hcp Lu (0001), 16.1 Å thin film / DFT (PBEsol) / mean distance to the nearest neighbour 3.317 Å / distance between the film's outermost nuclei 13.32 Å / shortest distance between two atoms 3.305 Å
HfSnS2Se2 [Pm], sheet, 1 layer / PBE+D3(BJ) (remark: doubtful) / work function 5.8 eV
ZrGa2-type TiAl2 / DFT (PBE) / lattice constant a 3.931 Å / lattice constant b 12.15 Å / lattice constant c 4.007 Å / density 3.535 g/cm³ / mean distance to the nearest neighbour 2.731 Å / shortest distance between two atoms 2.716 Å [expt.: a = 3.959, b = 12.094 Å (diffraction, on the paper's own axes); TiAl2 (I41/amd): density 3.512 g/cm³ (X-ray density)]
Zn2SSe [R3m], (11-20) surface, 7.8 Å film / PW91 / calculated smallest direct gap 2.212 eV